Task: estimate the r2SCAN result for NbTaCN (R3m).
Answer: volume per atom 11.1 Å³ per atom

Task: estimate the GFN1-xTB (tight binding) result for PbSi5N8 (Pm).
Answer: volume per atom 12.3 Å³ per atom

Q: What does GFN1-xTB (tight binding) give for In4P2AsSb (R3m)?
A: The volume per atom is 28.6 Å³ per atom.

Q: What does PBEsol give for NiPtCo2 (Cmmm) (-1.5% uniaxial strain along [001])?
A: The volume per atom is 11.7 Å³ per atom.

Experiment gives unstrained Ga2HgS4 (I-4) a volume of 22.21 Å³/atom (diffraction).
Q: What does PBEsol give for defect chalcopyrite Ga2HgS4 (+2% uniaxial strain along [001])?
A: The volume per atom is 22.3 Å³ per atom.

Task: estimate the SevenNet-l3i5 (machine-learned potential) result for PbAl2SrO6 (P4/mmm).
Answer: volume per atom 11.2 Å³ per atom

Task: estimate the PBEsol result for Sn4SeS3 (Pm-3m).
Answer: volume per atom 24.4 Å³ per atom

Q: What does LDA give for VS2 (P-3m1)?
A: The volume per atom is 15.4 Å³ per atom.